Computed values

We ran r2SCAN+rVV10 on IrIn$_{5}$ (space group Pmma) and found that its shear modulus is 28.4 GPa and its E-modulus is 76 GPa. We ran DFT-HSE06 on Sr2Sn (space group Fm-3m) and found that its mean atomic volume is 42.9 Å³/atom. Experiment gives Sr2Sn (Pnma) a volume of 37.94 Å³/atom (diffraction). When K$_{3}$MgCo$_{2}$F$_{9}$ (space group P4/mmm) is calculated with r2SCAN+U, the density is 3.62 g/cm3 and the energy above the convex hull of competing phases is 2 meV atom⁻¹. When a (100)-oriented PdSbO$_{4}$ surface (space group I4$_{1}$md) is calculated with r2SCAN+rVV10, the surface energy per unit area is 1.09 J/m^2. We ran DFT-HSE06 on KLi$_{2}$YI$_{6}$ (space group R3) and found that its theoretical VBM–CBM gap is 4.33 eV. We ran DFT-r2SCAN on YPt$_{3}$Ge (space group P4mm) and found that its net spin moment is 0.00 μB per atom. We ran DFT-r2SCAN on Os$_{3}$Rh (space group P-6m2) and found that its net spin moment is 0.00 μB per atom. We ran DFT-r2SCAN on MgCl$_{6}$ (space group P-1) and found that its net spin moment is 0.00 μB per atom. We ran DFT-r2SCAN on the (312) surface of Co2B (space group I4/mcm) and found that its E$_{vac}$ − E$_{F}$ is 4.76 eV. We ran DFT-r2SCAN on Ti2Si (space group I4/mcm) and found that its shear modulus is 109 GPa and its E-modulus is 263 GPa. We ran r2SCAN+U, quasi-harmonic to first order on Mo$_{2}$O$_{3}$ (molybdenum sesquioxide) (space group R-3c) and found that its α$_{V}$/3 (300 K, r2SCAN+U) is 3.4 ppm/K, its mean linear thermal expansion coefficient from 300 to 1000 K calculated with r2SCAN+U is 4.6 ppm/K, its Grüneisen γ (r²SCAN+U, 300 K) is 0.74 and its product of volumetric thermal expansion coefficient and isothermal bulk modulus at 300 K (r2SCAN+U) is 1.95 MPa/K. When Zn2SnGeP4 (space group I-4) is calculated with DFT-HSE06, the theoretical min. direct gap is 2.02 eV.